Compound  Symmetry  System  experiment  Method  Remark  Result
monoclinic In2Ga2AlAs5(010)  Cm  4.1 Å thin film  -  SCAN  doubtful: it includes the strain energy of another functional's geometry  E_surf 0.5 J/m^2
hexagonal HfZr2NbN4(11-20)  P-6m2  6.2 Å thin film  -  PBEsol  -  work function Φ 3.9 eV
C49 TiSi2  Cmcm  -  density = 3.9 g/cm³ (C49); TiSi2 (Cmcm): a = 3.55, b = 13.49, c = 3.55 Å (film, X-ray diffraction, on the paper's own axes)  PBE  -  lattice parameter along the a axis 3.547 Å; unit-cell parameter b 13.56 Å; lattice constant c 3.578 Å; mass density 4.016 g/cm3; avg. NN distance rNN 2.503 Å; shortest interatomic distance 2.402 Å
skippenite (Bi2Se2Te)  R-3m  -  formation enthalpy = -128 kJ/mol, or -0.265 eV/atom  PET-MAD-S 1.6+D3(BJ) (machine-learned potential)  -  formation energy -0.4 eV per atom
tungsten (W)  -  neutral hydrogen interstitial defect (H_i), supercell size: 32 atoms  -  PBE  -  density of electronic states g(E) within roughly 0.4 eV on either side of the Fermi level 0.464 states/eV per atom
trigonal GaBN2(11-20)  P3m1  4.3 Å thin film  -  vdW-DF-cx  -  CBM depth below vacuum 3.7 eV
rock-salt ZnO  Fm-3m  (110) surface, 6.1 Å film  -  PBE  -  E_surf 1.3 J/m^2
monoclinic Pt3NiGeSi3  Pm  gallium atom occupying a silicon lattice site (GaSi) (next to 2 Ge, 1 Ni and 5 Pt), site fraction 1/12  -  r2SCAN  doubtful: it includes the strain energy of another functional's geometry  substitution energy -0.4 eV
rhombohedral SnGeTe2(11-20)  R3m  10.7 Å thin film  -  PBEsol  -  E_surf 0.4 J/m^2
wurtzite ZnSe  P63mc  -  band gap = 2.8 eV (wurtzite)  HSE06@PBE  -  calculated band-gap energy 2.4 eV
rhombohedral Y2ScAlO6(11-20)  R-3  8.2 Å thin film  -  PBEsol  -  CBM depth below vacuum 2.4 eV
monoclinic Ga3Al2PAs4  Cm  -  -  PBE0@PBE  -  calculated band-gap energy 2.4 eV
GeSb2Se4  -  atomically thin sheet  -  r2SCAN  doubtful  ionisation energy 5.8 eV
rhombohedral K2ClBr(11-20)  R-3m  9.0 Å thin film  -  PBEsol  -  ionisation energy 5.7 eV
Al2CS  R-3m  (11-20) surface, 9.6 Å film  -  PBEsol  -  ionisation energy 4.8 eV
α-Ta2C  P-3m1  -  -  PBEsol  -  density of electronic states g(E) within roughly 0.2 eV on either side of the Fermi level 0.239 states/eV per atom; mean carrier speed at the Fermi energy 4.154 10⁵ m/s
monoclinic In2Ga2SSe3  Cm  atomically thin sheet, number of layers: 1  -  PET-OMAD-S+D3(BJ) (machine-learned potential)  -  cleaving energy 0.5 J/m^2
hexagonal zirconium mononitride (ZrN)  P63/mmc  (10-10) slab, 5.5 Å thin film  ZrN (Fm-3m): work function = 3.9 eV  PBEsol  -  work function Φ 3.9 eV
cubic lithium arsenide (Li3As)  Fm-3m  -  Li3As (P63/mmc): volume = 16.27 Å³/atom (diffraction)  PBE  -  volume per atom 15 Å^3/atom
cadmium silicon phosphide (CdSiP2)  -  (11-20)-oriented film, ≈8-Å-thick layer with the outermost P substituted by Sb, indices in the ordered crystal's lattice basis  -  PBEsol  -  calculated min. direct gap 0.576 eV
TaNbC  P3m1  -  -  PBE  doubtful: it includes the strain energy of another functional's geometry  formation energy -0.6 eV per atom
cubic Laves phase SrPd2  -  cobalt atom occupying a palladium lattice site (CoPd), site fraction 1/16  -  PBEsol  -  lattice parameter along the a axis 7.749 Å; average distance from the dopant site to its 6 nearest neighbors 2.637 Å; volumetric strain based on volume per atom -1.258 %
tetragonal Pd5InP  P4/mmm  -  a = 3.93, c = 6.927 Å (powder, Rietveld refinement)  PBE  -  lattice parameter along the a axis 3.982 Å; lattice constant c 7.021 Å
trigonal AlGa2N3(10-10)  P-3m1  10.3 Å thin film  -  PBE  -  work function Φ 5.3 eV